alpha-V2O5 (space group Pmmn), (010) surface, 17.5 Å film | PBEsol | valence band maximum below the vacuum level: 6.66 eV
skippenite (Bi2Se2Te) (space group R-3m), freestanding sheet, layer number N = 1 | r2SCAN+D3(BJ) | valence band maximum below the vacuum level: 6.14 eV
In3P2As(11-20) surface (space group P3m1), 8.3 Å thin film | PBE+D3 | valence band maximum below the vacuum level: 5.09 eV
ordered W0.5Mo0.5Se2 (space group Pmmn), freestanding sheet, 2 ML | r2SCAN+D3(BJ)-ATM | valence band maximum below the vacuum level: 5.28 eV
α-GeSe (space group Pnma), sheet, 3 layers | LDA | valence band maximum below the vacuum level: 4.97 eV; vs measured: GeSe (orthorhombic (GeS-type, Pnma)): ionisation energy = 5.47 eV (photoemission)
ordered Sn0.5Ge0.5O2(110) surface (space group I4_1md), 6.9 Å thin film | PBE | valence band maximum below the vacuum level: 8.06 eV
CsCNO(100) surface (space group Pnma), 3.9 Å thin film | PBE | valence band maximum below the vacuum level: 5.74 eV
ordered Sn0.25Ge0.75(11-20) surface (space group R3m), slab thickness 6.4 Å, H-passivated | r2SCAN+D3(BJ)-ATM | valence band maximum below the vacuum level: 4.81 eV
α-PbO2-type stannic oxide(001) surface (space group Pbcn), 7.9 Å thin film | PBEsol | valence band maximum below the vacuum level: 7.29 eV; vs measured: SnO2 (rutile, P42/mnm): ionisation energy = 8.5 eV
CaBiS2F (space group P4/nmm), freestanding sheet, 2 ML | LDA | valence band maximum below the vacuum level: 5.20 eV
GaAl3N4 (space group Cm), (010) surface, 4.7 Å film | PBE | valence band maximum below the vacuum level: 5.38 eV
ordered InSe0.5S0.5 (space group C2/m), freestanding sheet, 2 ML | PBE+D3(BJ) | valence band maximum below the vacuum level: 5.61 eV